First-principles data

GFN1-xTB (tight binding) gives AlInP2 (P-4m2) a shear modulus (Hill average) of 29.15 GPa, a Young's modulus (Hill average) of 76.74 GPa, an energy of mixing from AlP and InP in the F-43m structure of -193.2 meV/atom, a Poisson's ratio (Hill average) of 0.316, a longitudinal speed of sound in a polycrystal of 5.520 km/s and a transverse speed of sound in a polycrystal of 2.861 km/s.

PW91 gives Si (silicon) a shear modulus (Hill average) of 62.73 GPa, a Young's modulus (Hill average) of 152.4 GPa, an elastic constant C11 of 153.5 GPa, an elastic constant C12 of 56.69 GPa, an elastic constant C44 of 74.63 GPa and a Poisson's ratio (Hill average) of 0.214. Measurements on it find a shear modulus of 63.7 GPa (diamond cubic, 300 K, square root of c44(c11-c12)/2 from single-crystal constants), a Young's modulus of 179 GPa (diamond cubic, 298 K), a C11 of 167.4 GPa (diamond structure, elastic wave velocity), a C12 of 63.9 GPa (cubic, single crystal, 298 K), a C44 of 79.5 GPa (diamond cubic, single crystal, 300 K, picosecond acoustics phonon imaging) and a Poisson's ratio of 0.28 (cubic).

SevenNet-l3i5 (machine-learned potential) predicts that Sc2AlN3 (P2/m) has a shear modulus (Hill average) of 126.6 GPa, a Young's modulus (Hill average) of 313.6 GPa and a Poisson's ratio (Hill average) of 0.239.

GGA-PBEsol predicts that ordered Al₀.₂₅Ga₀.₇₅P₀.₂₅Sb₀.₇₅ (Pm, #6) (remark: doubtful) has a shear modulus (Hill average) of 31.48 GPa, a Young's modulus (Hill average) of 79.78 GPa, a Poisson's ratio (Hill average) of 0.267, a Vickers hardness (empirical estimate) of 4.753 GPa, a longitudinal speed of sound in a polycrystal of 4.471 km/s and a transverse speed of sound in a polycrystal of 2.519 km/s.

SevenNet-l3i5 (machine-learned potential) gives Si4Ge3C (P-43m) a shear modulus (Hill average) of 37.17 GPa, a Young's modulus (Hill average) of 97.00 GPa, an energy of mixing from SiGe and SiC in the F-43m structure of 151.0 meV/atom, a Poisson's ratio (Hill average) of 0.305, a Vickers hardness (empirical estimate) of 5.613 GPa and a longitudinal speed of sound in a polycrystal of 5.908 km/s.

PET-MAD-S 1.6 (machine-learned potential) predicts that Al₂In₃GaN₆ (aluminum indium gallium nitride) (Cm, #8) has a shear modulus (Hill average) of 85.46 GPa, a Young's modulus (Hill average) of 219.6 GPa, a highest zone-centre vibration of the computed cell of 705.6 cm⁻¹, an energy of mixing from Al5GaN6 and In5GaN6 in the P31m structure of 21.62 meV/atom, a Poisson's ratio (Hill average) of 0.285 and a Vickers hardness (empirical estimate) of 12.90 GPa.

MACE-MPA-0 (machine-learned potential) predicts that Pb₂Si₂GeC₃ (Fmm2, #42) has a shear modulus (Hill average) of 34.71 GPa, a Young's modulus (Hill average) of 94.23 GPa and a highest zone-centre vibration of the computed cell of 638.3 cm⁻¹.

PET-MAD-S 1.6+D3(BJ) (machine-learned potential) predicts that ordered Mg₀.₅Cd₀.₅I₂ (P2₁/m, #11) has a shear modulus (Hill average) of 5.51 GPa, a Young's modulus (Hill average) of 14.39 GPa and a highest zone-centre vibration of the computed cell of 304.0 cm⁻¹.